First-principles data

Within DFT (PBEsol), Ba₂TiO₄ (C2/m) is found to have a formation energy per atom of -3.08 eV per atom. In the lab, Ba2TiO4 (P21/c) shows a formation enthalpy of -2243 kJ/mol, or -3.3211 eV/atom (298 K). GaGeSe (P3̄m1) was studied in optB86b-vdW, where its net magnetic moment μ equals 0.00 μB per atom. La₃Cd₅Zn (P6̄2m) was studied in DFT (r2SCAN), where its V/N equals 26.3 Å^3/atom. KBiTi₂O₆ (C2/m) was studied in hybrid DFT (HSE06), where its calculated band gap equals 3.35 eV. In experiments on K0.5Bi0.5TiO3 (alloy, P4mm), the optical gap is 3.01 eV (ceramic, direct, UV-visible). ScAs (P6₃/mmc) was studied in DFT (PBEsol), where its ρ(300 K) equals 20.2 μΩ·cm. Measurements on ScAs (Fm-3m) find a resistivity of 219 μΩ cm (powder, 300 K, four-lead). Within r²SCAN+rVV10, In2ICl (R-3m) is found to have a net magnetic moment μ of 0.00 μB per atom. Within r²SCAN+rVV10, MgAl₂GeSb₄ (I4̄) is found to have a net magnetic moment μ of 0.00 μB per atom. Within DFT (r2SCAN), LiSnAsTe (Pca2₁) is found to have a volumetric mass density of 4.58 g/cm³, an energy above the convex hull of competing phases of 43 meV atom⁻¹ and an atomization energy per atom of 2.99 eV per atom. Cs₂OsWO₈ (I4̄2m) was studied in DFT (r2SCAN), where its V/N equals 21.0 Å^3/atom. CaPbS2 (P4/mmm) was studied in vdW-DF-cx, where its formation energy per atom equals -1.42 eV per atom. Within DFT (r2SCAN), CaSnTe₂ (P4/nmm) is found to have an electronic part of the relative permittivity at the r²SCAN level of 20.57. Within PBE, from the optical spectrum, AgS (Cmcm) (wavelength: 633, thickness: 10) is found to have a free-carrier plasma energy of 2.95 eV. Within DFT (r2SCAN), Ba₈HfSn₇O₂₄ (R3̄m) is found to have a m*_DOS,e of 0.28 mₑ, an electron effective mass in the lightest direction of 0.23 mₑ, a largest principal value of the conduction-band effective mass tensor of 0.49 mₑ, an interband spacing to the next-higher band at the electron band edge of 1.17 eV, a valence-band DOS effective mass of 6.43 mₑ and a smallest principal effective mass of holes of 2.12 mₑ. Ba₃GeS₄ (R3m) was studied in DFT (r2SCAN), where its V/N equals 31.5 Å^3/atom. BaGaSiH (P3m1) was studied in r²SCAN+D3, where its V/N equals 20.4 Å^3/atom. Experiment gives BaGaSiH (P3m1) a volume of 21.11 Å³/atom (diffraction). PbHgBr₄ (C2/m) was studied in DFT (r2SCAN), where its high-frequency dielectric constant equals 4.70. Within r²SCAN's bands with HSE06's correction to the gap (with spin-orbit coupling), 1T-Sc₂CCl₂ (temperature: 600, doping: 21) is found to have a calculated E_g with SOC (negative values indicate band overlap) of 1.62 eV. alpha-LaB₃O₆ was studied in hybrid DFT (HSE06), where its calculated E_g^dir equals 7.40 eV. alpha-SnS was studied in HSE06 with spin-orbit coupling, where its minimum direct gap minus fundamental gap from HSE06 with spin-orbit coupling equals 0.21 eV and its HSE06 band gap reduction due to spin-orbit coupling equals 0.02 eV. InVO₄ (I4₁/amd) was studied in DFT (r2SCAN), where its volumetric mass density equals 5.20 g/cm³, its energy above the convex hull of competing phases equals 61 meV atom⁻¹ and its atomization energy per atom equals 5.29 eV per atom. Experimentally, InVO4 (phase not stated) has a density of 4.61 g/cm³ (crystalline phase). NaBa(N₃)₂F (I4/mcm) was studied in r²SCAN+rVV10, where its volumetric mass density equals 3.05 g/cm³ and its atomization energy per atom equals 4.47 eV per atom. Within anisotropic Eliashberg theory in r²SCAN, LuYAu₂ (Fm3̄m) is found to have an anisotropic Migdal–Eliashberg critical temperature T_c calculated with r²SCAN of 0.9 K. Within GW (G0W0 from r²SCAN), RbB₅C (P4mm) is found to have a calculated band gap of 2.00 eV. RbMg₂Ta₃O₁₀ (P4/mmm) was studied in a calculation of effective masses (r²SCAN on HSE06's structure, without spin-orbit coupling) (remark: or more), where its largest principal value of the conduction-band effective mass tensor equals 50 mₑ and its effective hole mass m_h* along the direction of largest mass equals 50 mₑ.